Calculated properties

Crystal	Space group	Case	Functional	Result	experiment
InAlNSb	Cm, no. 8	-	rVV10	mean density of states in a window of roughly ±0.2 eV centred on E_F 0.254 states/eV per atom	-
Fe4PtPdNi2	Pmm2, no. 25	(100) plane strained biaxially by -4.5%	PBEsol	mean density of states in a window of roughly ±0.2 eV centred on E_F 0.860 states/eV per atom; electron spin polarization in an energy window around E_F -48.70 %; largest local magnetic moment (spin contribution) 2.728 μ_B; E(ε) − E(0) 43.53 meV per atom; average in-plane normal stress (+ tensile, − compressive) -13.50 GPa	-
InAs	P63/mmc, no. 194	-	PBEsol	mean density of states in a window of roughly ±0.2 eV centred on E_F 0.395 states/eV per atom; average electron speed at the Fermi level 7.751 10⁵ m/s; Voigt–Reuss–Hill shear modulus 24.44 GPa; Hill Young's modulus E_H 65.66 GPa; relative energy vs. the sphalerite-type polymorph 184.5 meV per atom; Hill-averaged Poisson ratio 0.343	InAs (F-43m): shear modulus = 28 GPa, Young's modulus = 76 GPa (polycrystal), Poisson's ratio = 0.28 (polycrystal)
CuGaSSe	P3m1, no. 156	-	r2SCAN	mean density of states in a window of roughly ±0.2 eV centred on E_F 0.172 states/eV per atom; average electron speed at the Fermi level 2.216 10⁵ m/s	-
MnFe3	P4/mmm, no. 123	-	PBE	mean density of states in a window of roughly ±0.2 eV centred on E_F 0.987 states/eV per atom; electron spin polarization in an energy window around E_F 43.62 %; largest local magnetic moment (spin contribution) 2.231 μ_B	-
bcc Mo	-	-	PBE	mean density of states in a window of roughly ±0.2 eV centred on E_F 0.635 states/eV per atom; average electron speed at the Fermi level 7.807 10⁵ m/s; free-carrier plasma energy averaged over all directions 8.533 eV; ρ × λ (directional average) 6.095 10⁻¹⁶ Ω m²	plasma energy = 7.5 eV; Mo (Im-3m): product of resistivity and mean free path = 7.7 10⁻¹⁶ Ω m² (film, 295 K, by Fuchs' model, Fuchs-Sondheimer fit of resistivity against thickness)
CoNiSi2	Pmc21	+3% biaxial strain in the (010) plane	PBE	mean density of states in a window of roughly ±0.2 eV centred on E_F 0.365 states/eV per atom; average in-plane normal stress (+ tensile, − compressive) 8.351 GPa	-
Ta	Im-3m, no. 229	-	r2SCAN	mean density of states in a window of roughly ±0.2 eV centred on E_F 1.251 states/eV per atom; average electron speed at the Fermi level 6.190 10⁵ m/s	-